compound, space group, system, measured, theory, remark, result
Ca4Au2BiP, P2/m, -, -, DFT-PBEsol, without LO-TO splitting, top optical phonon 228 cm⁻¹
gamma TiAl, -, uniaxially strained by -3% along [001], -, HISS, without LO-TO splitting, top optical phonon 326 cm⁻¹
tetragonal Mg3GeSe4, I-42m, -, -, r²SCAN+D3(BJ), -, energy of formation -1.04 eV per atom
tetragonal Ba4SbAs, P4/mmm, -, -, DFT-HSE06, -, elastic constant C33 52.14 GPa; elastic constant C44 8.26 GPa; Poisson's ratio (Hill average) 0.305; longitudinal speed of sound in a polycrystal 2.980 km/s; transverse speed of sound in a polycrystal 1.578 km/s; elastic Debye temperature 149.7 K
trigonal NaK2I3, P-3m1, -, -, optB88-vdW, -, volume 39.8 Å³ per atom
orthorhombic Ni4CuAgAl2, Cmmm, -, -, DFT (LDA), -, volume 11.6 Å³ per atom
trigonal SnGe7, P3m1, -, "Ge0.875Sn0.125 (alloy, diamond cubic, biaxially strained, Fd-3m): highest zone-centre phonon = 291.1 cm⁻¹ (film, 300 K, Raman spectroscopy)", DFT-PBEsol, without LO-TO splitting, top optical phonon 276 cm⁻¹
monoclinic PdPtNi2Te8, C2/m, -, -, rVV10, -, longitudinal speed of sound in a polycrystal 3.351 km/s; transverse speed of sound in a polycrystal 1.811 km/s; elastic Debye temperature 205.2 K
NbTiC, Pmmn, -, -, DFT-PBEsol, -, energy of formation -0.59 eV per atom
tetragonal HfTi2Al4, I4/mmm, -, -, DFT-r2SCAN, -, resistivity from phonons at 300 K (in the basal plane) 39.04 μΩ cm; resistivity from phonons at 300 K (along c) 20.21 μΩ cm; electron-phonon coupling constant λ 0.397; electrons' mean free path at 300 K 4.759 nm
Zr2Co2FeNi, C2/m, -, -, SevenNet-0 (machine-learned potential), -, shear modulus (Hill average) 45.19 GPa; Young's modulus (Hill average) 124.2 GPa; Poisson's ratio (Hill average) 0.375; longitudinal speed of sound in a polycrystal 5.260 km/s; transverse speed of sound in a polycrystal 2.356 km/s; elastic Debye temperature 327.5 K
InGaPSb, Pmm2, -, -, evGW@r²SCAN, -, calculated band gap 0.66 eV
VRh2Cu, Ama2, -, -, r²SCAN+D3(BJ)-ATM+SOC, -, energy of formation -0.25 eV per atom
trigonal CuAuTe2, P3m1, -, -, optB88-vdW, -, volume 28.8 Å³ per atom
MoC, P21/m, -, -, optB86b-vdW, -, density of states within about 0.4 eV of the Fermi level 0.480 states/eV per atom
trigonal W3MoSe2Te6, P3m1, uniaxially strained by +1.2% along [1-100], -, r²SCAN+rVV10, without LO-TO splitting, top optical phonon 295 cm⁻¹
monoclinic K2YBiS4, P2/m, "uniaxial strain ∥ [100]: +2.25%, transverse dimensions constant", -, DFT-r2SCAN, without LO-TO splitting, top optical phonon 263 cm⁻¹
trigonal CoAuCu, P3m1, +3% equibiaxial strain in (11-20), -, DFT-r2SCAN, -, lowest optical phonon at the zone centre (negative if imaginary) 46.96 cm⁻¹
tetragonal BaGa4Zn3, P4/mmm, -, -, DFT-PBEsol, -, volume 19.7 Å³ per atom
cubic NiAl7, Fm-3m, -, -, DFT-PBEsol, -, lowest optical phonon at the zone centre (negative if imaginary) 86.51 cm⁻¹; electron-phonon coupling constant λ 0.504; electrons' mean free path at 300 K 8.244 nm
cubic Rb2PbZnF6, Fm-3m, pressurized to 2.5 GPa, -, DFT-r2SCAN, -, static permittivity 12.4
tetragonal CuAuSn, I4/mmm, uniaxially strained by +1.5% along [110], -, r²SCAN+SOC, -, volume 18.1 Å³ per atom
cubic NbZrMo4, F-43m, -, -, PBEsol+SOC, -, calculated band gap 0.00 eV
monoclinic Si, C2/m, "uniaxial strain ∥ [100]: +2%, transverse dimensions constant", "unstrained Si (diamond structure, Fd-3m): band gap = 1.12 eV", HSE12s, -, calculated band gap 0.86 eV
CaMgO2, P3121, -, -, SevenNet-0 (machine-learned potential), -, volume 14.3 Å³ per atom
BeLi2Cl4, I-42m, on the lattice of BeLi2Br4, -, DFT-PBEsol, -, lowest optical phonon at the zone centre (negative if imaginary) 69.32 cm⁻¹; mean electronic relative permittivity 2.333; long-wavelength refractive index (mean over directions) 1.528; birefringence (extraordinary less ordinary index) 0.017
AlBN2, R3m, -, -, M06-SX, -, calculated smallest direct gap 5.535 eV
ScAgZn2, F-43m, -, -, MACE-MPA-0 (machine-learned potential), -, energy of formation -0.26 eV per atom
rhombohedral Ag3SF, R3, -, -, DFT-r2SCAN, -, mean electron mass 0.29 electron masses
orthorhombic HfZr7Si4, Amm2, -, -, DFT-r2SCAN, -, energy of formation -0.83 eV per atom
WNiSi2, Cm, -, -, DFT-r2SCAN, -, "density of states within about 0.2 eV of the Fermi level 0.407 states/eV per atom; mean Fermi velocity 4.004 10⁵ m/s; Drude plasma energy (mean over directions) 4.028 eV; resistivity times mean free path, ρλ (mean over directions) 14.85 10⁻¹⁶ Ω m²"
V3S5Se, P3m1, -, -, r²SCAN+D3(BJ), without LO-TO splitting, top optical phonon 442 cm⁻¹